DFT results

SnBS3 [P2_1/c]; r2SCAN+rVV10; computed SOC-corrected minimum direct gap 1.98 eV
Na3PaSn2S6 [C2/m]; r2SCAN; computed SOC-corrected minimum direct gap 1.10 eV
Cs5H3I2 [C2/m]; r2SCAN+rVV10; computed SOC-corrected minimum direct gap 3.08 eV
rubidium thallium zinc bromide (RbTl2ZnBr5) [I4/mcm]; r2SCAN+rVV10; computed SOC-corrected minimum direct gap 3.02 eV
Rb3SbCl6 [P21/c]; r2SCAN+rVV10; computed SOC-corrected minimum direct gap 3.59 eV
rubidium calcium telluride (Rb6CaTe4) [P6_3mc]; r2SCAN+rVV10; computed SOC-corrected minimum direct gap 2.30 eV
sodium thorium telluride (Na2ThTe3) [C2/m]; r2SCAN+rVV10; computed SOC-corrected minimum direct gap 1.92 eV
PbAlO(BO3) [Pnma]; r2SCAN; computed SOC-corrected minimum direct gap 3.29 eV
thallium zirconium tungsten oxide (Tl2ZrW3O12) [C2]; r2SCAN; computed SOC-corrected minimum direct gap 3.35 eV
C6H4BrNO2Pb [C2/c]; r2SCAN+rVV10; computed SOC-corrected minimum direct gap 2.92 eV
LiVO2(IO3)2 [P21/c]; r2SCAN; computed SOC-corrected minimum direct gap 3.10 eV
BaSI [C2/m]; r2SCAN+rVV10; computed SOC-corrected minimum direct gap 1.83 eV
TlAsS2 [P21/c]; r2SCAN+rVV10; computed SOC-corrected minimum direct gap 1.85 eV; vs expt.: band gap = 1.8 eV (lorandite)
C16H12N8PdPtS4 [C2/m]; r2SCAN+rVV10; computed SOC-corrected minimum direct gap 1.53 eV
C5H4IN2O2Rh [P2_1/c]; r2SCAN+rVV10; computed SOC-corrected minimum direct gap 2.11 eV
ThPtSn [F-43m]; r2SCAN; computed SOC-corrected minimum direct gap 0.77 eV
Rb2ReOCl5 [I4mm]; r2SCAN+rVV10; computed SOC-corrected minimum direct gap 0.93 eV
sodium strontium tin sulfide (Na2SrSnS4) [R3c]; r2SCAN; computed SOC-corrected minimum direct gap 2.79 eV; vs expt.: band gap = 3.12 eV (powder, optical absorption edge)
C6H14F4HfN2O2 [C2/c]; r2SCAN+rVV10; computed SOC-corrected minimum direct gap 5.07 eV
Cs2PdSb2 [Cmcm]; r2SCAN+rVV10; computed SOC-corrected minimum direct gap 1.10 eV
Tl2HfBr4F2 [C2/m]; r2SCAN+rVV10; computed SOC-corrected minimum direct gap 3.55 eV
potassium lanthanum actinium telluride (K2LaAcTe4) [P2/m]; r2SCAN+rVV10; computed SOC-corrected minimum direct gap 1.76 eV
rubidium cadmium thorium selenide (Rb2CdThSe4) [P2/m]; r2SCAN+rVV10; computed SOC-corrected minimum direct gap 2.23 eV
RbPbAsO4 [P2_1/m]; r2SCAN; computed SOC-corrected minimum direct gap 3.71 eV